{"compound": "Mn2 Ra1 Sb2", "space_group": "I4/mmm", "method": "the RPA on the volume (on r2SCAN's orbitals)", "RPA equilibrium volume [Å^3/atom]": 28.92}
{"compound": "Rh5 Y1", "space_group": "P6/mmm", "observed": "volume = 16.38 Å³/atom (diffraction)", "method": "the RPA on the volume (on r2SCAN's orbitals)", "RPA equilibrium volume [Å^3/atom]": 16.68}
{"compound": "Cd2 Mg2 Se3 Te1", "space_group": "C2", "method": "the RPA on the volume (on r2SCAN's orbitals)", "RPA equilibrium volume [Å^3/atom]": 28.71}
{"compound": "Ag1 Sn2 Te3", "space_group": "P-3m1", "method": "the RPA on the volume (on r2SCAN's orbitals)", "RPA equilibrium volume [Å^3/atom]": 28.40}
{"compound": "ordered TiGe0.25Si1.75", "space_group": "I2_12_12_1", "method": "the RPA on the volume (on r2SCAN's orbitals)", "RPA equilibrium volume [Å^3/atom]": 14.35}
{"compound": "TiTa2B4", "space_group": "Immm", "method": "the RPA on the volume (on r2SCAN's orbitals)", "RPA equilibrium volume [Å^3/atom]": 10.06}
{"compound": "Li2 Mn1 O6 Te1", "space_group": "R3", "method": "the RPA on the volume (on r2SCAN's orbitals)", "RPA equilibrium volume [Å^3/atom]": 9.38}
{"compound": "Cu2AlBS4", "space_group": "I-4", "method": "the RPA on the volume (on r2SCAN's orbitals)", "RPA equilibrium volume [Å^3/atom]": 16.23}
{"compound": "Co3Al", "space_group": "Fm-3m", "method": "the RPA on the volume (on r2SCAN's orbitals)", "RPA equilibrium volume [Å^3/atom]": 11.55}
{"compound": "ilmenite-type sodium niobate", "space_group": "R-3", "observed": "volume = 12.83 Å³/atom (diffraction)", "method": "the RPA on the volume (on PBEsol's orbitals)", "RPA equilibrium volume [Å^3/atom]": 12.81}
{"compound": "Pt3 Th1", "space_group": "P6_3/mmc", "method": "the RPA on the volume (on r2SCAN's orbitals)", "RPA equilibrium volume [Å^3/atom]": 18.66}
{"compound": "Hg1 Mg1 S1 Se1", "space_group": "R3m", "method": "the RPA on the volume (on r2SCAN's orbitals)", "RPA equilibrium volume [Å^3/atom]": 25.60}